How well do first-principles methods describe β-NaMnO2?

Volume
- expt.: 10.84 Å³/atom (diffraction)
- calculated, HSE: 10.8 Å³/atom
- calculated, r²SCAN: 10.7 Å³/atom
- calculated, r2SCAN+U: 10.78 Å³/atom
- calculated, r2SCAN+rVV10: 10.62 Å³/atom
- calculated, r2SCAN+U+rVV10: 10.63 Å³/atom
- calculated, PBE+U: 11.36 Å³/atom
- calculated, GGA-PBE: 11.15 Å³/atom

Density
- expt.: 4.2 g/cm³ (β)
- calculated, r2SCAN+rVV10: 4.3 g/cm³
- calculated, HSE: 4.23 g/cm³
- calculated, r2SCAN+U+rVV10: 4.29 g/cm³
- calculated, r2SCAN+U: 4.23 g/cm³
- calculated, GGA-PBE: 4.09 g/cm³
- calculated, r²SCAN: 4.27 g/cm³
- calculated, PBE+U: 4.02 g/cm³